MgAg3 in I4/mmm; HSE06; DOS near E$_F$ (about ±0.2 eV): 0.261 states/eV per atom; avg. Fermi velocity v$_F$: 14.48 10⁵ m/s
EuNi3 in R-3m; LDA; DOS near E$_F$ (about ±0.2 eV): 3.236 states/eV per atom; avg. Fermi velocity v$_F$: 0.936 10⁵ m/s; spin polarization around the Fermi energy: 73.08 %; highest spin magnetic moment among all atomic sites: 6.560 μB
MgScCu$_4$ in F$\bar{4}$3m; r2SCAN+SOC; DOS near E$_F$ (about ±0.2 eV): 0.488 states/eV per atom
Ti$_3$Mo in Immm; MS0; DOS near E$_F$ (about ±0.2 eV): 1.224 states/eV per atom; avg. Fermi velocity v$_F$: 2.847 10⁵ m/s
RuB (ruthenium monoboride) in P$\bar{6}$m2; r²SCAN; DOS near E$_F$ (about ±0.2 eV): 0.260 states/eV per atom; avg. Fermi velocity v$_F$: 7.009 10⁵ m/s; isotropically averaged Drude plasma energy: 5.989 eV; unscreened plasma energy in the basal plane: 6.834 eV; ħω_p,c: 3.766 eV; ρ$_{0λ}$ averaged over transport directions: 10.30 10⁻¹⁶ Ω m²
Sc$_2$S in P$\bar{3}$m1, fixed Sc$_2$Se cell; r²SCAN; DOS near E$_F$ (about ±0.2 eV): 1.105 states/eV per atom; avg. Fermi velocity v$_F$: 2.319 10⁵ m/s; isotropically averaged Drude plasma energy: 2.924 eV; unscreened plasma energy in the basal plane: 2.831 eV; ħω_p,c: 3.102 eV; ρ$_{0λ}$ averaged over transport directions: 15.15 10⁻¹⁶ Ω m²
SrMgZn$_2$ in R$\bar{3}$m, fixed SrMgCu$_2$ cell; r²SCAN; DOS near E$_F$ (about ±0.2 eV): 0.528 states/eV per atom; avg. Fermi velocity v$_F$: 5.719 10⁵ m/s; isotropically averaged Drude plasma energy: 5.413 eV; unscreened plasma energy in the basal plane: 6.000 eV; ħω_p,c: 3.990 eV; ρ$_{0λ}$ averaged over transport directions: 12.42 10⁻¹⁶ Ω m²
PtNiGa in P63/mmc; rev-vdW-DF2 (remark: doubtful: the average over energy may be far from the value at the Fermi level itself, and can even change the other way); DOS near E$_F$ (about ±0.2 eV): 0.389 states/eV per atom
NiFe$_2$ZnN in P4/mmm; r²SCAN; DOS near E$_F$ (about ±0.2 eV): 0.472 states/eV per atom; spin polarization around the Fermi energy: -61.25 %; highest spin magnetic moment among all atomic sites: 2.473 μB
ordered W$_{0.5}$Mo$_{0.5}$Pt$_2$ in P4/mmm, uniaxially strained by +2.4% along [001]; PBEsol; DOS near E$_F$ (about ±0.2 eV): 0.669 states/eV per atom; tension-positive uniaxial stress: 7.580 GPa
HfMo$_3$C$_4$ in Cmmm, fixed HfTa$_3$C$_4$ cell; WC; DOS near E$_F$ (about ±0.2 eV): 0.587 states/eV per atom
KAu$_2$SbSe$_4$ in I$\bar{4}$2m, fixed KAg$_2$SbSe$_4$ cell; r²SCAN; DOS near E$_F$ (about ±0.2 eV): 0.164 states/eV per atom
Mg6Al2N in Fm-3m, on the lattice of Mg6Ga2N; WC; DOS near E$_F$ (about ±0.2 eV): 0.436 states/eV per atom
fluorite-type LuH2 in Fm-3m, +4.5% shear strain between [001] and [110]; r²SCAN; DOS near E$_F$ (about ±0.2 eV): 0.182 states/eV per atom; avg. Fermi velocity v$_F$: 7.658 10⁵ m/s; isotropically averaged Drude plasma energy: 5.257 eV; ρ$_{0λ}$ averaged over transport directions: 13.93 10⁻¹⁶ Ω m²; energy difference ΔE with respect to the unstrained lattice: 5.539 meV per atom; τ$_{shear}$: 3.810 GPa
In$_3$NSb$_2$ in P3m1; r2SCAN+SOC; DOS near E$_F$ (about ±0.2 eV): 0.192 states/eV per atom
CoPt3 in Pm-3m, +3.6% shear strain between [110] and [001]; TPSS; DOS near E$_F$ (about ±0.2 eV): 1.046 states/eV per atom; avg. Fermi velocity v$_F$: 3.495 10⁵ m/s; spin polarization around the Fermi energy: -21.82 %; highest spin magnetic moment among all atomic sites: 2.042 μB; energy difference ΔE with respect to the unstrained lattice: 7.551 meV per atom; τ$_{shear}$: 4.648 GPa [expt.: unstrained CoPt3 (L1_2 ordered, Pm-3m): ordered moment 1.64 μB (for Co, bulk, chemically ordered, polarized neutron scattering)]
Nd$_3$SrN in Pm$\bar{3}$m; PBEsol+U+SOC; DOS near E$_F$ (about ±0.2 eV): 1.154 states/eV per atom; highest spin magnetic moment among all atomic sites: 2.977 μB; magnitude of the largest atomic orbital magnetic moment: 3.809 μB
Co2FeSi in Fm-3m; OFR2; DOS near E$_F$ (about ±0.2 eV): 0.757 states/eV per atom; avg. Fermi velocity v$_F$: 2.928 10⁵ m/s; spin polarization around the Fermi energy: -56.92 %; highest spin magnetic moment among all atomic sites: 2.880 μB [expt.: ordered moment 2.6 μB (L2_1 full Heusler, for Fe, 300 K, XMCD at L2)]
HfTaIn$_4$ in P4/mmm; WC+SOC; DOS near E$_F$ (about ±0.2 eV): 0.459 states/eV per atom
LaRu$_2$GeP in I4mm, +2% equibiaxial strain in (001), other strain components zero; HSE06; DOS near E$_F$ (about ±0.2 eV): 0.328 states/eV per atom; energy difference ΔE with respect to the unstrained lattice: 16.92 meV per atom; average in-plane normal stress (+ tensile, − compressive): 7.432 GPa
GeNb$_3$C$_3$Sn in Pmm2, +1% isotropic strain within the (001) plane; r2SCAN+rVV10; DOS near E$_F$ (about ±0.2 eV): 0.465 states/eV per atom; energy difference ΔE with respect to the unstrained lattice: 1.270 meV per atom; average in-plane normal stress (+ tensile, − compressive): 1.227 GPa
ReFePt in P3m1; HLE17 (remark: not the ground state); DOS near E$_F$ (about ±0.2 eV): 1.054 states/eV per atom; avg. Fermi velocity v$_F$: 3.677 10⁵ m/s; spin polarization around the Fermi energy: -16.96 %; highest spin magnetic moment among all atomic sites: 2.736 μB
ordered GeS$_{1.5}$Te$_{0.5}$ in P3m1; TPSS; DOS near E$_F$ (about ±0.2 eV): 0.355 states/eV per atom
C54 titanium disilicide in Fddd, -1% isotropic strain within the (010) plane; LDA; DOS near E$_F$ (about ±0.2 eV): 0.356 states/eV per atom; energy difference ΔE with respect to the unstrained lattice: 4.360 meV per atom; average in-plane normal stress (+ tensile, − compressive): -5.145 GPa